Simulation summary

Task: estimate the r2SCAN+rVV10 result for lithium bismuth niobium oxide (Li₂BiNbO₆) (No. 146).
Answer: calculated smallest direct gap 1.765 eV

Task: estimate the HSEsol result for BiVSe4 (Cmcm).
Answer: calculated smallest direct gap 0.970 eV

Task: estimate the PET-OMat-S (machine-learned potential) result for ordered Zr₀.₂₅Hf₀.₇₅Si (No. 25) (remark: doubtful: it relaxed to a cell whose proportions differ from the given one's by over 8%).
Answer: volume 17.9 Å³ per atom

Task: estimate the GFN1-xTB (tight binding) result for ruthenium nickel silicide (RuNi₃Si₄) (No. 6).
Answer: shear modulus (Hill average) 42.25 GPa, Young's modulus (Hill average) 111.9 GPa, Poisson's ratio (Hill average) 0.324, longitudinal speed of sound in a polycrystal 5.327 km/s, transverse speed of sound in a polycrystal 2.719 km/s and elastic Debye temperature 375.0 K

Q: What does rSCAN give for WMoO6 (Fm-3m) (remark: doubtful)?
A: The hole mass (harmonic mean over directions) is 1.698 m_e.

Task: estimate the PBE result for LaNiP (P63/mmc).
Answer: energy of formation -1.19 eV per atom

Q: What does PBE give for ordered CdS₀.₅Te₀.₅ (No. 115) ((110) biaxial strain, ε = +0.5%)?
A: The volume is 31.0 Å³ per atom.

Q: What does PBEsol give for a sheet of WMoSe4 (+1.5% uniaxial strain in its plane, at right angles to a shortest lattice vector)?
A: The electron affinity is 3.76 eV.

Task: estimate the PBE result for cubic tungstia (uniaxial [110] strain of -0.5%).
Answer: calculated band gap 0.52 eV
Measurements on unstrained WO3 (monoclinic, P21/c) find a band gap of 2.8 eV.

Task: estimate the PBE result for TiNb5C3N3 (Cm).
Answer: shortest distance from Nb to its first shell of neighbours 2.125 Å and longest distance from Nb to its first shell of neighbours 2.278 Å

Q: What does PBE give for tetragonal caesium superoxide (at a pressure of 0.5 GPa)?
A: The volume is 23.8 Å³ per atom.
Experiment gives CsO2 (I4/mmm) at ambient pressure a volume of 24.55 Å³/atom (diffraction).

Task: estimate the PBEsol result for η2-AlCu (C2/m) (-0.8% uniaxial strain along [100]).
Answer: calculated band gap 0.00 eV
In the lab, unstrained AlCu (C2/m) shows a band gap of 0 eV (metallic, no gap).

Q: What does PBE give for TaNbC2 (P4/mmm) (on the lattice of TaNbN2)?
A: The density of states within about 0.2 eV of the Fermi level is 0.325 states/eV per atom.

Task: estimate the LDA result for O3-potassium chromium disulfide ((0001) biaxial strain, ε = -2.4%).
Answer: net moment 0.75 μB per atom

Task: estimate the r2SCAN result for gallium aluminum sulfide (GaAlS₃) (No. 9) ((001)-plane biaxial strain: +1.5%, cell clamped out of plane).
Answer: mean electron mass 0.39 electron masses

Q: What does PET-OMat-S (machine-learned potential) give for Ti₂S₂Te (No. 109)?
A: The lowest optical phonon at the zone centre (negative if imaginary) is -66.76 cm⁻¹.

Q: What does HSE06@PBE give for a sheet of GeSb2Te4 (remark: doubtful)?
A: The ionization potential is 5.17 eV.

Q: What does PBEsol give for rutile TaO2 (P42/mnm) (+0.75% shear strain between [001] and [100])?
A: The calculated band gap is 0.00 eV.
When TaO2 (P42/mnm) is measured, the band gap is 0.3 eV (film, spectroscopic ellipsometry).

Q: What does PBE give for intermetallic Au₄Zn (No. 166) ((0001) biaxial strain, ε = +2.4%)?
A: The calculated band gap is 0.00 eV.

Q: What does SevenNet-l3i5 (machine-learned potential) give for barium strontium iridium oxide (BaSrIrO₄) (No. 107) ((001) biaxial strain, ε = +1.6%)?
A: The energy relative to the unstrained cell is 4.710 meV/atom and the mean in-plane stress, positive in tension is 2.917 GPa.

Task: estimate the r2SCAN result for SrCaMoWO8 (I-4) (+3% biaxial strain in the (001) plane) (remark: doubtful).
Answer: hole mass (harmonic mean over directions) 2.829 m_e

Q: What does PET-OMat-S (machine-learned potential) give for CdGePCl (No. 156) (remark: doubtful: it includes the strain energy of another functional's geometry)?
A: The energy of formation is -0.05 eV per atom.

Q: What does PW91 give for zinc-blende GaSb (F-43m) (+4.5% biaxial strain in the (001) plane, other dimensions held)?
A: The lowest optical phonon at the zone centre (negative if imaginary) is 188.3 cm⁻¹.

Q: What does LDA give for cubic strontium titanium trioxide (No. 221) ((001)-plane biaxial strain: +4.5%, cell clamped out of plane) (remark: without LO-TO splitting)?
A: The top optical phonon is 510 cm⁻¹.
Experimentally, unstrained SrTiO3 (cubic perovskite, Pm-3m) has a highest zone-centre phonon of 546.1 cm⁻¹ (single crystal, 300 K, FTIR reflectivity).